According to r²SCAN, B2 CoGa (space group Pm-3m) has a D(E) averaged from about 0.2 eV below to about 0.2 eV above E_F of 0.533 states/eV per atom and a mean Fermi velocity ⟨v_F⟩ of 2.782 10⁵ m/s.
According to PBE, ordered Mg₀.₇₅Zn₀.₂₅O (space group Pm-3m, No. 221) (+0.75% shear strain between [001] and [110]) has an electron band mass of 0.26 mₑ.
At the PBE level, cesium niobium aluminum carbide (Cs₃NbAl₂C₃) (space group P-62m, No. 189) shows a cell volume per atom of 22.9 Å3/atom.
According to LDA, LaGdB8C4 (space group I4/mmm) has a calculated E_gap of 0.00 eV.
According to PBE+D3(BJ), sodium indium bromide (NaInBr₄) (space group P3m1, No. 156) (-1% uniaxial strain along [11-20]) has a unit cell dimension a of 4.155 Å, a c of 11.12 Å, a volumetric mass density of 4.602 g/cm3, an average distance from each atom to its closest neighbor of 2.870 Å, a shortest bond length from Br to its first coordination sphere of 2.832 Å and a longest Br–neighbour distance in the first coordination sphere of 3.324 Å.
According to PBE+D3(BJ), ordered W₀.₅Mo₀.₅S₂ (space group Cm, No. 8) has a calculated minimum direct energy gap of 1.167 eV. When W0.5Mo0.5S2 (alloy, P63/mmc) is measured, the smallest direct gap is 1.92 eV (80 K, reflectance).
At the PBE+U level, Cr₂Sb₂Fe₂O₉ (space group P2₁/c, No. 14) shows a unit cell dimension a of 6.063 Å, a cell length b of 8.317 Å, a c of 8.138 Å and a conventional-cell β of 90.10 degrees.
According to LDA, lithium tin molybdenum oxide (Li₂SnMoO₆) (space group R-3, No. 148) (-3% biaxial strain in the (0001) plane) has a lowest q = 0 optical phonon frequency ν_opt (minus sign if imaginary) of 176.6 1/cm.
At the SevenNet-l3i5 (machine-learned potential) level, titanium molybdenum nitride (TiMoN₂) (space group P3m1, No. 156) shows a B_0 of 235 GPa.
According to LDA, w-boron nitride (space group P6₃mc, No. 186) has a B_0 of 394 GPa. When it is measured, the bulk modulus is 400 GPa (wurtzite, 300 K).
According to r2SCAN+rVV10, lead zirconium hafnium oxide (Pb₃ZrHf₂O₉) (space group Pmm2, No. 25) (on the lattice of Pb3ZrTi2O9) has a calculated minimum direct energy gap of 3.138 eV.
According to revPBE, Ga2Al2SnO8 (space group C2/m) (+1% uniaxial strain along [001]) has an electron band mass of 0.31 mₑ.
According to PBE+U, barium calcium titanium oxide (BaCaTi₂O₆) (space group Imm2, No. 44) has a calculated minimum direct energy gap of 2.527 eV.
At the MACE-MPA-0 (machine-learned potential) level, HfZrTi2N4 (space group Cmme) shows an E_form of -1.75 eV atom⁻¹.
According to RPBE, AgCuAu2Sn2 (space group Cmcm) has a D(E) averaged from about 0.4 eV below to about 0.4 eV above E_F of 0.351 states/eV per atom.
According to PBE, CLLC (space group P4/mmm, No. 123) (P4/mmm order with 67% unlike pairs) has an energy difference ΔE with respect to the Fm-3m ordered configuration of 47.35 meV per atom.
At the MACE-MPA-0 (machine-learned potential) level, silver titanium cobalt carbide (AgTiCo₆C₂) (space group P4/mmm, No. 123) shows a Hill-averaged shear modulus G_H of 89.20 GPa, an E_VRH of 232.9 GPa, a C11 of 363.1 GPa, a C12 of 112.8 GPa, a C13 of 118.4 GPa and a C33 of 370.2 GPa.
According to PET-OMat-S (machine-learned potential), rutile nickel difluoride (remark: not the ground state) has a cell volume per atom of 11.5 Å3/atom. In the lab, it shows a volume of 11.11 Å³/atom (diffraction).
According to PBEsol, HfZr3Si2Ge2 (space group Pm) has a cell volume per atom of 17.9 Å3/atom.
At the r²SCAN level, hafnium tantalum tungsten nitride (HfTa₂W₄N₇) (space group C2/m, No. 12) shows a D(E) averaged from about 0.4 eV below to about 0.4 eV above E_F of 0.249 states/eV per atom.
At the LAK level, Sn₂SiGeO₈ (space group Pmmm, No. 47) (remark: doubtful: it includes the strain energy of another functional's geometry) shows an energy difference ΔE with respect to the Imm2 ordered configuration of 16.83 meV per atom.
According to LDA, ScBi₂SbTe₆ (space group R3m, No. 160) (+2.4% biaxial strain in the (0001) plane) has an electron band mass of 0.27 mₑ.
At the PBE level, Cr₂OTeCl₂ (space group Pmm2, No. 25) (on the lattice of Cr2OTeBr2) shows a magnetic moment of 1.09 Bohr magnetons per atom.
According to HSE06@PBE, ordered GaTe₀.₅Se₀.₅ (space group P3m1, No. 156) (at 2 GPa) has a calculated minimum direct energy gap of 0.949 eV. In the lab, GaTe0.5Se0.5 (alloy, monoclinic, C2/m) shows a band gap of 1.8 eV (nanostructure, photoluminescence).
At the r²SCAN level, barium zinc manganese oxide (BaZn₃Mn₄O₁₂) (space group Im-3, No. 204) shows a magnetic moment of 0.60 Bohr magnetons per atom.
At the PBE level, indium gallium aluminum oxide (InGaAl₂O₆) (space group R3, No. 146) (remark: doubtful) shows a direction-averaged hole mass m_h (harmonic mean) of 1.671 mₑ.
At the PBEsol level, InGa2Al2N5 (space group R3m) (-2.4% biaxial strain in the (11-20) plane, other dimensions held) shows a direction-averaged hole mass m_h (harmonic mean) of 0.677 mₑ, an E(ε) − E(0) of 20.10 meV per atom and a mean in-plane stress σ_∥ (positive = tensile) of -11.71 GPa.
According to MS2, Co₂ZnSn intermetallic (space group P4/mmm, No. 123) (spins ferromagnetic) has a calculated E_gap of 0.00 eV.
According to PBE, Ga₆Sb₅Bi (space group P-4m2, No. 115) has a lowest q = 0 optical phonon frequency ν_opt (minus sign if imaginary) of 32.59 1/cm.
According to PET-OMat-S (machine-learned potential), Sr₂SiCO₆ (space group R32, No. 155) (+3% biaxial strain in the (0001) plane, other dimensions held) (remark: without LO-TO splitting) has a maximum zone-center phonon frequency (no LO-TO splitting) of 1319 1/cm.
At the r²SCAN level, Cs₂Ni₂O₃F₂ (space group C2/m, No. 12) shows a magnetic moment of 0.00 Bohr magnetons per atom.
According to HSE06, ordered Ge₀.₂₅Si₀.₇₅ (space group Pmm2, No. 25) has a calculated minimum direct energy gap of 1.221 eV.